Formula; Symmetry; Case; Functional; Result; lab value
Sc2Au; Pnma; -; r2SCAN meta-GGA; cell volume per atom 21.3 Å³ per atom; -
Ir3Ba2O8; R-3m, #166; -; r2SCAN meta-GGA; enthalpy of formation -1.54 eV per atom; -
NaAuSn; Pnma; -; r2SCAN meta-GGA; "shear modulus 19 GPa; modulus of elasticity 51 GPa"; -
Cu2GeTe3 (copper germanium telluride); Imm2, #44; (101) surface plane; r2SCAN meta-GGA; surface energy per unit area 0.32 J m-2; -
Zr5ScN4; C2/m, #12; Pb in dilute solid solution; r2SCAN meta-GGA; "ΔH_sol(Pb on Zr site) 2.78 eV; solution energy of Pb on the Zr site at saturation 3.45 eV; relaxation volume of Pb on the Zr site 4.2 Å³"; -
Al2Mg2Po5; C2, #5; elements: metals; r2SCAN meta-GGA; energy cost of the most favourable interchange of two atoms of different species 0.19 eV; -
ZnInAsTe; R3m; (01-18) surface; r2SCAN meta-GGA; surface energy per unit area 0.45 J m-2; -
InCd2AgS4; Cm, #8; -; HSE06 hybrid DFT; net magnetization 0.00 μB per atom; -
PtMnSb6; C2/m, #12; -; r2SCAN meta-GGA; enthalpy of formation -0.21 eV per atom; -
InYS3; P212121, #19; -; HSEsol; "computed min. direct gap 2.77 eV; computed band gap with SOC 2.76 eV; D_calc 4.66 g/cc"; -
V3RuIn12O28; Cm, #8; -; r2SCAN meta-GGA; net magnetization 0.00 μB per atom; -
cubic cadmium selenide (110); F-43m, #216; -; band alignment in G0W0 (on r²SCAN's bands); "E_vac − E_VBM at the G0W0 level 6.79 eV; G0W0 electron affinity of the most stable surface 5.06 eV"; CdSe (wurtzite, P63mc): ionisation energy 6.62 eV ((110) face, photothreshold), electron affinity 4.95 eV (300 K)
BiLaO4; C2/c, #15; interstitial sodium (Na_i); the study of a defect (r²SCAN, against HSE06's band edges); "defect formation energy for a midgap Fermi level, minimized over the allowed atomic chemical potentials 0.60 eV; Na_i formation energy (EF at midgap, elemental Na reference) -2.48 eV"; -
SrNb2O6; Pnma; -; HSE06 hybrid DFT; computed band-gap energy 4.44 eV; SrNb2O6 (P21/c): band gap 4.18 eV (powder, UV-vis diffuse reflectance absorption edge)
CsCl-type LaIn; Pm-3m; -; r2SCAN meta-GGA; net magnetization 0.00 μB per atom; -
Ga2SiTe; I-42d; -; r2SCAN meta-GGA; net magnetization 0.00 μB per atom; -